Computed values

Crystal  Space group  Theory  Remark  Top optical phonon [cm⁻¹]  expt.
orthorhombic TlF  No. 57  r2SCAN+rVV10  without LO-TO splitting  222  -
CdZnGeSe4  No. 82  r2SCAN+rVV10  without LO-TO splitting  283  -
orthorhombic SiP  No. 36  r2SCAN+rVV10  without LO-TO splitting  553  highest zone-centre phonon 554 cm⁻¹ (polarised Raman)
Sn2TeI2  No. 166  r2SCAN+rVV10  without LO-TO splitting  142  -